Calculations on Sr3NiTaO7 in Cmcm with r²SCAN+U yield a calculated bandgap of 0.20 eV.
Calculations on CsKCl2O8 in No. 119 with HSE06 yield a calculated bandgap of 7.48 eV.
With r2SCAN, we obtain for calcium disilicide in No. 194 a calculated bandgap of 0.00 eV. Measurements on CaSi2 (6-layer polytype, R-3m) find a band gap of 0 eV (metallic, no gap).
With HSE06, we obtain for KAl(CO3)2 in R-3 a calculated bandgap of 6.78 eV.
Calculations on NiAuC3N3 in No. 12 with r2SCAN yield a calculated bandgap of 1.27 eV.
With r²SCAN+U, we obtain for K2VF5 in P4/mmm a calculated bandgap of 2.02 eV.
Calculations on SnNi2Hf2 in No. 31 with r2SCAN yield a calculated bandgap of 0.00 eV.
Calculations on MoTeSe in No. 164 with r²SCAN+rVV10 yield a calculated bandgap of 0.60 eV.
With r²SCAN+rVV10, we obtain for ScLaS4 in No. 4 a calculated bandgap of 0.40 eV.
Calculations on BeZr3C3 in No. 160 with r2SCAN yield a calculated bandgap of 0.00 eV.
With HSE06, we obtain for minrecordite CaZnC2O6 a calculated bandgap of 6.21 eV.
With rev-vdW-DF2, we obtain for KRbO in No. 166 a calculated bandgap of 0.74 eV.
With HSE06, we obtain for K2Pd3S4 in Fmmm a calculated bandgap of 2.11 eV.
Calculations on KRb2CsS4 in No. 25 with GW (G0W0 from HSE06) yield a calculated bandgap of 4.20 eV.
Calculations on CuAgCaF6 in No. 148 with r2SCAN yield a calculated bandgap of 0.45 eV.
With r²SCAN0, we obtain for SiB2O5 in No. 5 a calculated bandgap of 8.89 eV.